the reaction Al(CH3CH(CH2)CH3)3F* → Al(CH3CH(CH2)CH3)2F* + CH3CH(CH2)CH3* on Al-terminated Al3Ta(110); rev-vdW-DF2 (remark: this method missed its lab check; the barrier may be too low, as DFT didn't follow the whole path); barrier height from the adsorbed reactant to the transition state: 0.62 eV
Cu in No. 225, (311)-oriented surface, 16.2 Å slab model cut between planes separated by 1.08 Å, atomic positions optimized in a (1×1) cell; r²SCAN; workfunction: 4.41 eV [experiment: work function 4.42 eV ((311) face)]
α-quartz SiO₂ in No. 154, oxygen-site vacancy adjacent to tin substituting for silicon, charge -1, spin 1/2, about C1 symmetry, nucleus: Si with 3 O at 1.63 to 1.64 Å, 2.7 Å from the atom with the most spin; HSE; net unpaired spin inside the atomic Voronoi polyhedron: 0.307 electrons; integrated s spin density inside the atomic PAW sphere: 0.086 electrons; l = 1 component of the spin population in the atom's PAW sphere: 0.087 electrons; d-orbital spin population in the atom's PAW sphere: 0.008 electrons
SiMe4 adsorbed on fluorinated monoclinic HfO2(001), with 7.6 bridging F per nm², coverage 0.95 × 10¹⁴ cm⁻², molecular state; r2SCAN+rVV10 (remark: one of several forms of this termination; the surface is metastable, as it has a lower form); shortest C_ads–Hf_surf bond distance: 2.81 angstrom; maximum change in Si–C bond length upon adsorption: 0.021 angstrom
gas-phase dissociative electron attachment e⁻ + Zr(vinyl)(OMe)3 → Zr(OMe)3 + C2H3⁻; B2GP-PLYP-D3(BJ)//ωB97X-D3(BJ) (remark: not checked against measurements); reaction threshold energy from thermochemistry at 0 K: 2.87 eV
diamond cubic Si in No. 227, tellurium substitutional, defect charge +1, spin moment 1 μB, 1×10²⁰ defects per cm³, phonon-electron scattering not included; r2SCAN + T-matrix and Boltzmann transport (remark: this method missed its lab check on dopants that give free carriers; leaves out scattering by the defect's spin or reorientation; sensitive to a small gap between the defect's levels); average phonon-defect scattering rate at 1 THz due to the mass difference only: 0.40 ns⁻¹; average phonon-defect scattering rate at 1.5 THz due to the mass difference only: 2.8 ns⁻¹; average phonon-defect scattering rate at 2 THz due to the mass difference only: 17 ns⁻¹; average phonon-defect scattering rate at 3 THz due to the mass difference only: 330 ns⁻¹; average phonon-defect scattering rate at 4 THz due to the mass difference only: 88 ns⁻¹; average phonon-defect scattering rate at 6 THz due to the mass difference only: 63 ns⁻¹
glassy InGaZnO₄, interstitial H (charge 0; as H on metal; nearest metals Zn at 1.7 Å, Zn at 1.7 Å, Ga at 3.1 Å, Ga at 3.2 Å and Zn at 3.4 Å); r²SCAN (remark: not checked against measurements; a learned potential made the glass; the structure isn't a minimum in HSE06; this form is never the stable one in HSE06); root-mean-square width of the entire electron spin resonance spectrum arising from indium, gallium and hydrogen hyperfine interactions: 8.5 mT; standard deviation of the full EPR spectrum due to In, Ga and H hyperfine splittings excluding the largest-contributing nucleus: 4.7 mT; fractional spin participation ratio in a supercell of approximately 170 atoms: 0.097
interstitial H in amorphous In-Ga-Zn oxide (In:Ga:Zn = 4:2:3), 168-atom sample no. 6; r²SCAN (remark: a learned potential made the glass; not checked against measurements); average site energy over all O sites, referenced to the lowest-energy configuration found, q = +1: 0.82 eV; standard deviation of the energy over all O sites, charge +1: 0.35 eV
wurtzite GaN containing 41.7 at.% scandium relative to total cations, (0001) film, +3% biaxial strain, one Ga₂₈Sc₂₀N₄₈ SQS; r²SCAN (remark: not checked against measurements); piezoelectrically stiffened longitudinal sound velocity along the c axis: 6.57 km s⁻¹
gas-phase ion-pair formation e⁻ + Co(OMe)2 → Co(OMe)⁻ + OCH3⁺ (rearranged) + e⁻; r2SCAN-D4//ωB97X-D3(BJ) (remark: not checked against measurements); reaction threshold energy from thermochemistry at 0 K: 10.07 eV
gaseous GaH2(NCO); PBE0-D3(BJ); Ga-L bond length (L bound through H): 1.537 angstrom; Ga-L bond length (L bound through N): 1.834 angstrom; intrinsic atomic orbital (IAO) charge of the central Ga atom: 0.75 e; Bader charge of the central Ga atom: 1.38 e
TiN (titanium nitride) in No. 225, one-dimensional strain normal to (111), laterally clamped; GGA-PBEsol (remark: past the first instability in r2SCAN); true tensile stress at 15% strain: 60.1 GPa; true tensile stress at 18% strain: 68.2 GPa; true tensile stress at 21% strain: 75.3 GPa; true tensile stress at 24% strain: 81.3 GPa; true tensile stress at 27% strain: 86.5 GPa; true tensile stress at 30% strain: 90.9 GPa
substitutional Pd atom in the top layer of Mo(110); rev-vdW-DF2; Pd height above the topmost atoms of the clean surface: 0.05 angstrom; off-site displacement of Pd: 0.05 angstrom; closest palladium–molybdenum contact distance: 2.73 angstrom; net Bader charge of Pd: -0.77 e; largest shift in a host atom's position: 0.10 angstrom
single W atom adsorbed on Al(111), prior to any reaction with the substrate; r2SCAN+rVV10 (remark: this method missed its lab check); adatom binding energy Eb, free-atom reference (positive = bound): 3.65 eV
β-Si₃N₄(0001) surface with 6.0 NH₂/nm² and 6.0 NH/nm², reaction N-H* + Hf(OMe)4 → N-Hf(OMe)3* + MeOH (first ligand exchange), surface cell area 1.50 nm²; r2SCAN+rVV10 (remark: this method missed its lab check on barriers); Ea from the adsorbed state: 0.78 eV; ETS − E(separated reactants): -0.46 eV; backward barrier from the adsorbed products: 0.28 eV; energetic span δE, max(Ej − Ei) with state j after state i, desorption included: 1.37 eV
isolated neutral Tc–Pt atom pair, lowest electronic state found, relative to the separated-atom limit; scalar-relativistic PBE0 (remark: not checked against measurements); interatomic potential energy U(r) at r = 0.9 Å: 408.6 eV; interatomic potential energy U(r) at r = 1 Å: 245.9 eV